First-principles data

Cd₅SSe₃Te (Imm2) was studied in PET-OMat-S (machine-learned potential), where its Voigt–Reuss–Hill shear modulus equals 15.38 GPa, its VRH-averaged elastic modulus E equals 41.30 GPa, its polycrystalline Poisson's ratio ν (Hill average) equals 0.343, its aggregate compressional wave velocity VP equals 3.500 km/s, its polycrystalline shear wave velocity equals 1.711 km/s and its Debye temperature from elastic constants equals 183.5 K. Within SevenNet-0 (machine-learned potential), WSnGe2O8 (P2/m) is found to have a Voigt–Reuss–Hill shear modulus of 81.29 GPa and a VRH-averaged elastic modulus E of 215.4 GPa. Hf₃Zr₃Si₂O₁₆ (C2) was studied in MACE-MPA-0+D3(BJ) (machine-learned potential), where its Voigt–Reuss–Hill shear modulus equals 38.22 GPa, its VRH-averaged elastic modulus E equals 108.4 GPa, its polycrystalline Poisson's ratio ν (Hill average) equals 0.417, its aggregate compressional wave velocity VP equals 6.121 km/s, its polycrystalline shear wave velocity equals 2.303 km/s and its Debye temperature from elastic constants equals 352.4 K. ordered Ta₀.₅Nb₀.₅N (Amm2) was studied in MACE-MPA-0 (machine-learned potential), where its Voigt–Reuss–Hill shear modulus equals 176.7 GPa, its VRH-averaged elastic modulus E equals 452.2 GPa, its polycrystalline Poisson's ratio ν (Hill average) equals 0.280, its aggregate compressional wave velocity VP equals 7.074 km/s, its polycrystalline shear wave velocity equals 3.910 km/s and its Debye temperature from elastic constants equals 586.0 K. Within DFT-PBE, Cd₂ZnS₂Se (P3m1) is found to have a Voigt–Reuss–Hill shear modulus of 18.61 GPa, a VRH-averaged elastic modulus E of 50.00 GPa, an elastic stiffness coefficient c11 of 79.71 GPa, an elastic stiffness coefficient c12 of 38.21 GPa and an elastic stiffness coefficient c13 of 36.33 GPa. Within SevenNet-l3i5 (machine-learned potential), InGa₂SbN₄ (P-42m) is found to have a Voigt–Reuss–Hill shear modulus of 34.19 GPa, a VRH-averaged elastic modulus E of 95.09 GPa, an elastic stiffness coefficient c11 of 190.3 GPa, an elastic stiffness coefficient c12 of 113.5 GPa, an elastic stiffness coefficient c13 of 123.4 GPa and an elastic stiffness coefficient c33 of 203.2 GPa. Within MACE-MPA-0 (machine-learned potential), ZrWN₂ (P-3m1) is found to have a Voigt–Reuss–Hill shear modulus of 107.9 GPa, a VRH-averaged elastic modulus E of 287.8 GPa, an elastic stiffness coefficient c11 of 396.1 GPa, an elastic stiffness coefficient c12 of 190.9 GPa, an elastic stiffness coefficient c13 of 236.7 GPa and an elastic stiffness coefficient c33 of 500.6 GPa. Pb₂SnSe₂Te (Immm) was studied in MACE-MPA-0 (machine-learned potential), where its Voigt–Reuss–Hill shear modulus equals 19.02 GPa, its VRH-averaged elastic modulus E equals 49.41 GPa, its polycrystalline Poisson's ratio ν (Hill average) equals 0.299, its aggregate compressional wave velocity VP equals 3.017 km/s, its polycrystalline shear wave velocity equals 1.615 km/s and its Debye temperature from elastic constants equals 170.8 K. Within r2SCAN+SOC, wurtzite cadmium(II) sulfide (P6₃mc) is found to have a Voigt–Reuss–Hill shear modulus of 16.96 GPa, a VRH-averaged elastic modulus E of 46.52 GPa, an elastic stiffness coefficient c11 of 84.43 GPa, an elastic stiffness coefficient c12 of 51.92 GPa, an elastic stiffness coefficient c13 of 44.70 GPa and an elastic stiffness coefficient c33 of 92.93 GPa. When it is measured, the shear modulus is 15 GPa, the Young's modulus is 42 GPa (hexagonal, 293 K, polycrystal average from single-crystal data), the C11 is 90.7 GPa, the C12 is 58.1 GPa (wurtzite, 300 K), the C13 is 45.67 GPa (B4 (α-ZnS type), 300 K) and the C33 is 94.8 GPa (greenockite, single crystal, 298 K, constant electric field). Within PBE+D3(BJ), InBNAs (P-6m2) is found to have a Voigt–Reuss–Hill shear modulus of 25.03 GPa, a VRH-averaged elastic modulus E of 66.19 GPa, an elastic stiffness coefficient c11 of 300.7 GPa, an elastic stiffness coefficient c12 of 148.3 GPa and an elastic stiffness coefficient c13 of 4.77 GPa. TlGaSeTe (P-6m2) was studied in PET-OMat-S+D3(BJ) (machine-learned potential), where its Voigt–Reuss–Hill shear modulus equals 15.43 GPa, its VRH-averaged elastic modulus E equals 38.96 GPa, its elastic stiffness coefficient c11 equals 58.61 GPa, its elastic stiffness coefficient c12 equals 19.57 GPa, its elastic stiffness coefficient c13 equals 11.75 GPa and its elastic stiffness coefficient c33 equals 46.26 GPa. Within MACE-MPA-0 (machine-learned potential), CdHg₂Te₃ (Imm2) is found to have a Voigt–Reuss–Hill shear modulus of 13.62 GPa, a VRH-averaged elastic modulus E of 36.26 GPa, a polycrystalline Poisson's ratio ν (Hill average) of 0.331, an aggregate compressional wave velocity VP of 2.834 km/s, a polycrystalline shear wave velocity of 1.424 km/s and a Debye temperature from elastic constants of 142.8 K.